Computed values

Na₂CoGaO₄ (Pc) was studied in HSE06, where its ΔHf equals -1.69 eV per atom.

Within r2SCAN, LiCuF₂ (R3̄m) is found to have a cell volume per atom of 10.4 Å³/atom.

Within r2SCAN+DMFT at 600 K with a fixed double counting, paramagnetic, FeCoSi (Pnma) is found to have an Eg (DMFT, paramagnetic) of 0.0 eV, a largest equal-time local moment along one axis in DMFT of 1.84 Bohr magnetons and a largest PM-state long-lived site magnetic moment along one axis calculated with DMFT of 0.75 Bohr magnetons.

Sb₂TeSe₂ (C2/m) was studied in rev-vdW-DF2, where its volumetric mass density equals 5.97 g cm⁻³ and its energy above the lowest-energy combination of other phases equals 16 meV/atom.

Within r2SCAN, ErCu₄Hg (F4̄3m) is found to have a cell volume per atom of 14.9 Å³/atom.

Within r2SCAN, the (211) surface of GdFeAl4 (Pmma) is found to have a workfunction of 4.11 eV.

As₂TeSe₂ (C2/m) was studied in AFQMC on cohesion (with the RPA's size correction), where its auxiliary-field QMC cohesive energy E_coh equals 2.80 eV per atom and its relative correlation contribution to the cohesive energy equals 86 %.

BaTiN₂ (P4/nmm) was studied in evGW0, where its calculated energy band gap equals 2.01 eV.

Mg₂VN₃ (Cmc2₁) was studied in PBEsol, where its net spin moment equals 0.00 Bohr magnetons per atom.

Within r2SCAN, the (001) face of Mg₇Al₂₂O₄₀ (Cm) (remark: may be polar) is found to have an E_surf of 2.85 J m-2.

Ti₂SnO₆ (P3̄1m) was studied in r2SCAN, where its ΔHf equals -2.79 eV per atom.

Within r2SCAN, CaIrSi₂ (Cmcm) is found to have a cell volume per atom of 18.2 Å³/atom.

Within r2SCAN, NiGaSn (Pnma) is found to have a volumetric mass density of 8.13 g cm⁻³, an energy above the lowest-energy combination of other phases of 95 meV/atom, a cohesion energy of 3.77 eV per atom and a DOS at the Fermi level of 0.26 per eV per atom.

Within PBEsol+DMFT at 600 K with U = 3.4 eV and J = 0.48 eV, paramagnetic, La₂RuN₃ (Immm) (u: 3.4, j: 0.48, double counting: following, bands: pbesol, kelvin: 600) is found to have an Eg (DMFT, paramagnetic) of 0.0 eV, a mass renormalisation factor within DMFT of 1.24, a Sommerfeld constant per formula unit calculated within DMFT of 13.4 mJ/(mol K²), a largest PM-state long-lived site magnetic moment along one axis calculated with DMFT of 0.38 Bohr magnetons and a largest equal-time local moment along one axis in DMFT of 1.61 Bohr magnetons.

NiTiTeO₆ (P4₂nm) was studied in r2SCAN, where its G equals 96 GPa and its elastic modulus equals 248 GPa.

As measured, Rb2Zn(SO4)2·6H2O (P21/c) has a density of 2.5905 g/cm³ (293 K). Within r2SCAN+U+rVV10, Rb₂Zn(SO₄)₂·6H₂O (P2₁/c) is found to have a volumetric mass density of 2.71 g cm⁻³ and an energy above the lowest-energy combination of other phases of -9 meV/atom.

NaCaVO₄ (Cmcm) was studied in r2SCAN, where its G equals 38 GPa and its elastic modulus equals 98 GPa.

Within r2SCAN, the (100) surface of V3Si2O8 (P21/c) is found to have an E_surf of 0.87 J m-2.

Within r2SCAN, the (10-12) surface of TaAu2 (P6/mmm) is found to have an E_surf of 1.71 J m-2.

TiV₂O₄ (Fd3̄m) was studied in HSE06, where its calculated energy band gap equals 2.18 eV.

Ca2Sn3O8 (C2/m) was studied in r2SCAN, where its volumetric mass density equals 5.20 g cm⁻³, its energy above the lowest-energy combination of other phases equals 17 meV/atom and its cohesion energy equals 5.16 eV per atom.

Within r2SCAN, TaMnCo4 (F-43m) is found to have a G of 82 GPa and an elastic modulus of 216 GPa.

Within r2SCAN+DMFT on the frontier bands at 600 K, SrRuO₄ (I4₁/a) (bands: r2scan, kelvin: 600) is found to have an instantaneous local magnetic moment along one axis from DMFT on the frontier bands of 1.99 Bohr magnetons.

Measurements on KMgF3 (Pm-3m) find a volume of 12.67 Å³/atom (diffraction). perovskite KMgF₃ (Pm3̄m) was studied in r2SCAN, where its cell volume per atom equals 12.6 Å³/atom.

Within r2SCAN, the (110) surface of Mg2RuO4 (P4122) is found to have a VBM depth below vacuum of 4.21 eV.

Within r2SCAN, SrMg₂(PO₄)₂ (P3̄) is found to have a compression modulus of 81 GPa.

The (01-12) surface of Si3Te2S (P-3m1) was studied in r2SCAN+rVV10, where its E_surf equals 0.10 J m-2.

Within r2SCAN, FeNiSi (Pnma) is found to have a compression modulus of 183 GPa.

Within r2SCAN, Ba₂ZrS₄ (I4/mmm) is found to have a ΔHf of -2.23 eV per atom.

Ag3SbS4 (I-42m) was studied in HSE06, where its calculated energy band gap equals 1.31 eV.

Dy₂Tm₃Ge₄ (P2₁/c) was studied in r2SCAN, where its cell volume per atom equals 23.2 Å³/atom.

Measurements on NiS (R3m) find a formation enthalpy of -82 kJ/mol (millerite, 298.15 K). Within r2SCAN, millerite (NiS) (R3m) is found to have a ΔHf of -0.45 eV per atom.